[r²SCAN] InIrRuHf (P4_2/mmc, tetragonal): net spin moment = 0.0 μB/atom
[r²SCAN] BaC3F (P-3m1, trigonal): D_calc = 4.45 g cm⁻³, E_compound − E_competing phases = 42 meV atom⁻¹, cohesive energy E_c = 6.46 eV/atom, total density of states (TDOS) at E_F = 0.16 per eV per atom
[r²SCAN] TiGeSi (Fdd2, orthorhombic), (001) slab: E_surf = 1.6 J/m²
[a fit to the RPA's screening (on r2SCAN's bands)] HfGeSe3 (R-3, rhombohedral): screening wave vector = 1.22 Å⁻¹
[r²SCAN] Ga18Mg11S36 (P1, triclinic): D_calc = 2.93 g cm⁻³, E_compound − E_competing phases = 52 meV atom⁻¹, cohesive energy E_c = 3.78 eV/atom
[HSE] PbO (Im-3): net spin moment = 0.0 μB/atom
[r2SCAN+U] W2Ti9O24 (C2/m, monoclinic): average volume per atom = 12 Å³ per atom
[r²SCAN] SnPtF6 (R-3, rhombohedral): E_f = -2.0 eV/atom
[r2SCAN+U+rVV10] CuGeO3 (C2/m): average volume per atom = 11 Å³ per atom [experiment: CuGeO3 (Pmma): volume = 11.98 Å³/atom (diffraction)]
[r2SCAN+rVV10] GaAsO3 (R-3, rhombohedral): bulk modulus = 52 GPa
[r²SCAN] BaLa2ZnTe5 (I4/mcm), (213) surface: E_surf = 0.4 J/m²
[HSE] AlYLa2O6 (Cmc2_1, orthorhombic): calculated lowest direct bandgap = 5.64 eV
[HSE] Y2GeS4 (Fd-3m, cubic): calculated energy band gap = 1.9 eV
[HSE] Zn3TeI4 (I-4m2, tetragonal): calculated energy band gap = 3.0 eV
[r²SCAN] W7OsZr24N48 (Cm, monoclinic): D_calc = 7.22 g cm⁻³, cohesive energy E_c = 6.75 eV/atom
[r²SCAN] NbSi2P4 (P63/mmc): E_f = -0.4 eV/atom
[r2SCAN+rVV10] MoVBiO7 (P2_1, monoclinic): E_f = -2.0 eV/atom
[r2SCAN+rVV10] Cu4Bi3O4S4 (I4/mmm, tetragonal): E_f = -0.7 eV/atom
[an estimate of Ce³⁺'s light (r2SCAN+U ΔSCF and a learned potential's force constants, scaled to measurement)] Al3YSrO7 (Cmm2, orthorhombic): estimated Ce³⁺ 5d→4f emission energy = 3.09 eV
[r²SCAN] Li2AgMn2SiTe6 (C2): net spin moment = 0.8 μB/atom
[r²SCAN] CaCoAlO4 (Pnma), (201) surface, no spin: E_surf = 1.9 J/m²
[SCAN] ThBeN2 (P2_1/m, monoclinic): calculated energy band gap = 1.1 eV
[HSE] BiLaSrTe (F-43m, cubic): calculated lowest direct bandgap = 0.71 eV, calculated band gap with SOC = 0.22 eV
[r2SCANh] Ca17HgSb6B6O18 (P31m, trigonal): calculated band gap with SOC = 1.63 eV, D_calc = 3.70 g cm⁻³, E_compound − E_competing phases = 19 meV atom⁻¹
[r²SCAN] InZr2CS2 (P-3m1): D_calc = 5.45 g cm⁻³, E_compound − E_competing phases = 77 meV atom⁻¹, cohesive energy E_c = 5.76 eV/atom, total density of states (TDOS) at E_F = 0.27 per eV per atom
[r²SCAN] Be5Ge2Si3N10 (P2_1, monoclinic): average volume per atom = 9 Å³ per atom
[r2SCAN+rVV10] CdY2Se4 (Pnma, orthorhombic), (110) slab: E_surf = 0.7 J/m²
[r²SCAN] Ra2GeO4 (Pnma, orthorhombic): D_calc = 7.70 g cm⁻³, E_compound − E_competing phases = -74 meV atom⁻¹, cohesive energy E_c = 5.22 eV/atom
[r²SCAN] Hg3Cs2C22 (Cmmm, orthorhombic): D_calc = 4.96 g cm⁻³, cohesive energy E_c = 6.33 eV/atom, total density of states (TDOS) at E_F = 0.245 per eV per atom
[r2SCAN+rVV10] Al2Te2Se (Cmc2_1, orthorhombic): average volume per atom = 30 Å³ per atom
[GGA-PBEsol] Bi3Pt3K2 (P6_3/mcm, hexagonal): D_calc = 7.72 g cm⁻³, total density of states (TDOS) at E_F = 1.26 per eV per atom
[r²SCAN] GaPbF7 (P2_1, monoclinic), point defect Ag_i (remark: may include the filling of a band): binding energy (BE) of one additional Ag atom = 0.87 eV